First-principles data

When Ga4SnSiO10 (Amm2, no. 38) is calculated with SevenNet-0+D3(BJ) (machine-learned potential) (remark: without LO-TO splitting), the maximum zone-center phonon frequency (no LO-TO splitting) is 834 cm^-1.

We ran PW91 on wurtzite InN (P63mc) (+1% biaxial strain in the (11-20) plane) (remark: without LO-TO splitting) and found that its maximum zone-center phonon frequency (no LO-TO splitting) is 518 cm^-1. As measured, InN (F-43m) has a highest zone-centre phonon of 457 cm⁻¹ (film, Raman scattering).